Calculated properties

crystal & space group & observed & method & cell volume per atom [Å3/atom] \\
\hline
monoclinic CdH₃SI₃ & No. 6 & - & r²SCAN+rVV10 & 28.6 \\
orthorhombic CaGa₂S₄ & No. 70 & CaGa2S4 (P21/c): volume 22.55 Å³/atom (270 K, diffraction) & r2SCAN & 22.1 \\
cubic Fr₂NaTmCl₆ & No. 225 & - & r²SCAN+rVV10 & 30.1 \\
Rb3Cu2Br2Cl5 & I4/mmm & - & r²SCAN+U+rVV10 & 26.0 \\
trigonal SrFeIO₆ & No. 149 & - & r2SCAN & 13.9 \\
orthorhombic Pd₃Au₄Al₄ & No. 71 & - & r2SCAN & 15.9 \\
C26H18F8N4O8 & P-1 & - & r²SCAN+rVV10 & 9.3 \\
orthorhombic Ca₂Mg₃Zn₄ & No. 64 & - & r2SCAN & 21.6 \\
Ba4Zn4Al & P42/n & - & r2SCAN & 33.4 \\
monoclinic TlN₂F & No. 8 & - & r²SCAN+rVV10 & 22.0 \\
tetragonal La₂IrGa₈ & No. 123 & - & r2SCAN & 20.4 \\
Ba2Bi & Pnma & - & r²SCAN+rVV10 & 43.3 \\
EuZn2Ge2 & P4/nmm & - & r2SCAN & 19.5 \\
orthorhombic Ni₇Pt₃ & No. 25 & - & r2SCAN & 12.2 \\
tetragonal Ra₄PbSe₅ & No. 79 & - & r²SCAN+rVV10 & 37.6 \\
hexagonal VRhAs & No. 189 & - & r2SCAN & 14.7 \\
Ni14PdCu & Amm2 & - & r2SCAN & 10.9 \\
tetragonal Sc₂PdCu₂ & No. 127 & - & r2SCAN & 16.5 \\
triclinic Na₄FeAl₃O₈ & No. 1 & - & r²SCAN+U & 12.6 \\
hexagonal SrPt₃ZnB & No. 191 & - & r2SCAN & 16.4 \\
tetragonal V₅Mo₄Fe & No. 123 & - & r2SCAN & 14.0 \\
rhombohedral Ca₃PtO₆ & No. 148 & - & r2SCAN & 13.9 \\
triclinic TiW₃(PO₄)₆ & No. 1 & - & r²SCAN+U & 13.8 \\
orthorhombic CaIr₂Ga₅ & No. 71 & - & r2SCAN & 17.9 \\
cubic Nd₃Au₃Bi₄ & No. 220 & - & r²SCAN+rVV10 & 26.6 \\
trigonal PbPuRuO₆ & No. 163 & - & r2SCAN & 15.0 \\
monoclinic Ga₂VCl₈ & No. 15 & - & r²SCAN+U+rVV10 & 25.1 \\
orthorhombic Na₄H₂O & No. 55 & - & r2SCAN & 15.2 \\
rhombohedral Na₂SiTeO₆ & No. 146 & - & r2SCAN & 11.4 \\
orthorhombic RbTlMoS₄ & No. 63 & - & r²SCAN+rVV10 & 30.7 \\
tetragonal Ag₃Au₁₂Zn & No. 123 & - & r2SCAN & 17.2 \\
NbVCrMn & F-43m & - & r2SCAN & 13.7 \\